Computed values

At the DFT-r2SCAN level, BaCdOS in Cmcm shows a volume of 22 Å³/atom.

At the PET-OMAD-S (machine-learned potential) level, Pb$_{5}$HfC$_{3}$Ge$_{3}$ in P3m1 (P = 8 GPa) shows a volume of 20 Å³/atom.

According to DFT-PBE, AgAs2CuTe2 in Pmn21 has a volume of 28 Å³/atom.

According to rev-vdW-DF2, hexagonal BN (under uniaxial strain of +1% in the [11$\bar{2}$0] direction) has a volume of 9 Å³/atom. In the lab, unstrained BN (P63/mmc) shows a volume of 9.04 Å³/atom (diffraction).

At the DFT (LDA) level, HfNF in F$\bar{4}$3m (under uniaxial strain of -2.4% in the [111] direction) shows a volume of 11 Å³/atom.

According to MACE-MPA-0 (machine-learned potential), HfNbTi2O8 in Cmm2 (+1% uniaxial strain along [100]) has a volume of 12 Å³/atom.

According to DFT-PBE, AlInN$_{2}$ in P3m1 has a volume of 13 Å³/atom.

At the DFT-PBEsol level, delta3-MoN (under uniaxial strain of -2% in the [0001] direction) shows a volume of 10 Å³/atom. When unstrained MoN (P63mc) is measured, the volume is 10.01 Å³/atom (diffraction).

According to DFT-PBEsol, Os$_{2}$RbS$_{6}$ in Fd$\bar{3}$m has a volume of 23 Å³/atom.

At the DFT-r2SCAN level, Sc$_{2}$H$_{3}$P$_{3}$O$_{9}$ in P6$_{3}$/m ((0001) biaxial strain, ε = +0.75%) shows a volume of 14 Å³/atom. As measured, unstrained Sc2H3P3O9 (P63/m) has a volume of 13.52 Å³/atom (293 K, diffraction).

According to SevenNet-0 (machine-learned potential), TiMn4Al8 in I4/mmm has a volume of 14 Å³/atom.

At the PET-OMAD-S (machine-learned potential) level, Sc$_{5}$GaN$_{6}$ in Amm2 ((001) biaxial strain, ε = -1%) shows a volume of 13 Å³/atom.

According to PET-OMAD-S (machine-learned potential), PbHgSeTe in P4/mmm has a volume of 28 Å³/atom.

At the PET-MAD-S 1.6 (machine-learned potential) level, Zr$_{3}$HfO$_{8}$ in Amm2 shows a volume of 11 Å³/atom.

According to DFT-r2SCAN, C16 Zr2Ni in I4/mcm (+3% biaxial strain in the (100) plane) has a volume of 19 Å³/atom. When unstrained Zr2Ni (I4/mcm) is measured, the volume is 18.47 Å³/atom (diffraction).

At the DFT (LDA) level, ZnCdS$_{2}$ in R3m shows a volume of 21 Å³/atom.